DFT results

r2SCAN meta-GGA run on Sc2PdSi2 in P4/mbm, #127 finished: resistivity from phonons at 300 K (in the basal plane) = 62.93 μΩ cm, resistivity from phonons at 300 K (along c) = 31.38 μΩ cm, electron-phonon coupling constant λ = 0.344, electrons' mean free path at 300 K = 4.899 nm
r2SCAN meta-GGA run on TiNiCuAl in P6_3mc, #186 finished: resistivity from phonons at 300 K (in the basal plane) = 50.66 μΩ cm, resistivity from phonons at 300 K (along c) = 107.6 μΩ cm, electron-phonon coupling constant λ = 0.430, electrons' mean free path at 300 K = 4.465 nm
r2SCAN meta-GGA run on TiCo2ZnGe2 in P-3m1, #164, on the lattice of ScCo2ZnGe2 finished: resistivity from phonons at 300 K (in the basal plane) = 43.11 μΩ cm, resistivity from phonons at 300 K (along c) = 44.90 μΩ cm, electron-phonon coupling constant λ = 0.373, electrons' mean free path at 300 K = 4.025 nm
r2SCAN meta-GGA run on CaCu2SiP in I4mm, #107 finished: resistivity from phonons at 300 K (in the basal plane) = 10.60 μΩ cm, resistivity from phonons at 300 K (along c) = 11.10 μΩ cm, electron-phonon coupling constant λ = 0.202, electrons' mean free path at 300 K = 17.88 nm
r2SCAN meta-GGA run on CaAuSi3 in I4mm, #107 finished: resistivity from phonons at 300 K (in the basal plane) = 19.85 μΩ cm, resistivity from phonons at 300 K (along c) = 72.52 μΩ cm, electron-phonon coupling constant λ = 0.655, electrons' mean free path at 300 K = 6.664 nm
DFT (PBEsol) run on rock salt lanthanum monoxide in Fm-3m, #225, +3% biaxial strain in the (001) plane finished: resistivity from phonons at 300 K (in the basal plane) = 19.15 μΩ cm, resistivity from phonons at 300 K (along c) = 17.47 μΩ cm, electron-phonon coupling constant λ = 0.635, electrons' mean free path at 300 K = 5.113 nm; vs experimental value: unstrained LaO (Fm-3m): electron–phonon coupling constant 0.68 (polycrystal, by McMillan's formula, McMillan equation); unstrained LaO (NaCl type, Fm-3m): resistivity 270 μΩ cm (300 K)
r2SCAN meta-GGA run on tantalum disilicide in P4/nmm, #129, on the lattice of TaGe2 finished: resistivity from phonons at 300 K (in the basal plane) = 38.14 μΩ cm, resistivity from phonons at 300 K (along c) = 68.70 μΩ cm, electron-phonon coupling constant λ = 0.784, electrons' mean free path at 300 K = 3.860 nm; vs experimental value: unstrained TaSi2 (CrSi2 type, P6222): resistivity 40.1 μΩ cm (single crystal, in the basal plane, 298 K); unstrained TaSi2 (P6222): resistivity 20.2 μΩ cm (single crystal, along c, 293 K)
r2SCAN meta-GGA run on Sr2MgCu in P4mm, #99, on the lattice of Sr2MgAg finished: resistivity from phonons at 300 K (in the basal plane) = 25.50 μΩ cm, resistivity from phonons at 300 K (along c) = 21.50 μΩ cm, electron-phonon coupling constant λ = 0.315, electrons' mean free path at 300 K = 9.327 nm
DFT (PBEsol) run on Ti6InSb2 in P-62m, #189 (remark: doubtful) finished: resistivity from phonons at 300 K (in the basal plane) = 143.0 μΩ cm, resistivity from phonons at 300 K (along c) = 32.89 μΩ cm, electron-phonon coupling constant λ = 0.218, electrons' mean free path at 300 K = 4.901 nm
r2SCAN meta-GGA run on Hf3N in R-3c finished: resistivity from phonons at 300 K (in the basal plane) = 100.3 μΩ cm, resistivity from phonons at 300 K (along c) = 48.77 μΩ cm, electron-phonon coupling constant λ = 0.576, electrons' mean free path at 300 K = 2.456 nm
r2SCAN meta-GGA run on Ta5WCN5 in P3m1, #156 finished: resistivity from phonons at 300 K (in the basal plane) = 37.45 μΩ cm, resistivity from phonons at 300 K (along c) = 2681 μΩ cm, electron-phonon coupling constant λ = 0.260, electrons' mean free path at 300 K = 4.832 nm
r2SCAN meta-GGA run on YRh2Ga3 in P6/mmm, #191 finished: resistivity from phonons at 300 K (in the basal plane) = 53.81 μΩ cm, resistivity from phonons at 300 K (along c) = 20.02 μΩ cm, electron-phonon coupling constant λ = 0.779, electrons' mean free path at 300 K = 5.351 nm
r2SCAN meta-GGA run on Rh2CuAl in P4/mmm, #123 finished: resistivity from phonons at 300 K (in the basal plane) = 14.95 μΩ cm, resistivity from phonons at 300 K (along c) = 12.28 μΩ cm, electron-phonon coupling constant λ = 0.268, electrons' mean free path at 300 K = 7.332 nm
r2SCAN meta-GGA run on Sr2Pt3Sn in R-3m, #166, on the lattice of Sr2Rh3Sn finished: resistivity from phonons at 300 K (in the basal plane) = 27.55 μΩ cm, resistivity from phonons at 300 K (along c) = 12.56 μΩ cm, electron-phonon coupling constant λ = 0.433, electrons' mean free path at 300 K = 7.215 nm
DFT (PBEsol) run on Sr2Cd2SiGe in P4mm, #99, on the lattice of Sr2Mg2SiGe (remark: doubtful) finished: resistivity from phonons at 300 K (in the basal plane) = 52.66 μΩ cm, resistivity from phonons at 300 K (along c) = 291.1 μΩ cm, electron-phonon coupling constant λ = 0.240, electrons' mean free path at 300 K = 8.985 nm
r2SCAN meta-GGA run on Ni2Cu3Al3 in P-62m, #189 finished: resistivity from phonons at 300 K (in the basal plane) = 7.976 μΩ cm, resistivity from phonons at 300 K (along c) = 7.695 μΩ cm, electron-phonon coupling constant λ = 0.227, electrons' mean free path at 300 K = 16.58 nm
DFT (PBEsol) run on TiMo5 in P-3m1, #164 finished: resistivity from phonons at 300 K (in the basal plane) = 5.452 μΩ cm, resistivity from phonons at 300 K (along c) = 6.226 μΩ cm, electron-phonon coupling constant λ = 0.265, electrons' mean free path at 300 K = 15.22 nm
r2SCAN meta-GGA run on MgTaCu2 in P4/mmm, #123 finished: resistivity from phonons at 300 K (in the basal plane) = 12.78 μΩ cm, resistivity from phonons at 300 K (along c) = 24.49 μΩ cm, electron-phonon coupling constant λ = 0.542, electrons' mean free path at 300 K = 6.946 nm
r2SCAN meta-GGA run on RuCuNiAl3 in P3m1, #156 finished: resistivity from phonons at 300 K (in the basal plane) = 17.20 μΩ cm, resistivity from phonons at 300 K (along c) = 17.33 μΩ cm, electron-phonon coupling constant λ = 0.520, electrons' mean free path at 300 K = 7.769 nm
r2SCAN meta-GGA run on NbS in P-6m2 finished: resistivity from phonons at 300 K (in the basal plane) = 23.60 μΩ cm, resistivity from phonons at 300 K (along c) = 13.05 μΩ cm, electron-phonon coupling constant λ = 0.604, electrons' mean free path at 300 K = 4.601 nm
r2SCAN meta-GGA run on W5TiAl2 in P-4m2, #115 finished: resistivity from phonons at 300 K (in the basal plane) = 96.43 μΩ cm, resistivity from phonons at 300 K (along c) = 54.13 μΩ cm, electron-phonon coupling constant λ = 0.530, electrons' mean free path at 300 K = 3.513 nm
r2SCAN meta-GGA run on LaCoGe3 in I4mm, #107 finished: resistivity from phonons at 300 K (in the basal plane) = 27.39 μΩ cm, resistivity from phonons at 300 K (along c) = 23.72 μΩ cm, electron-phonon coupling constant λ = 0.273, electrons' mean free path at 300 K = 8.547 nm
r2SCAN meta-GGA run on Sr2AgGa3 in P-6m2 finished: resistivity from phonons at 300 K (in the basal plane) = 46.28 μΩ cm, resistivity from phonons at 300 K (along c) = 65.00 μΩ cm, electron-phonon coupling constant λ = 0.796, electrons' mean free path at 300 K = 2.776 nm
r2SCAN meta-GGA run on CaHfTiPt2 in I-4m2, #119 finished: resistivity from phonons at 300 K (in the basal plane) = 27.77 μΩ cm, resistivity from phonons at 300 K (along c) = 19.56 μΩ cm, electron-phonon coupling constant λ = 0.196, electrons' mean free path at 300 K = 12.08 nm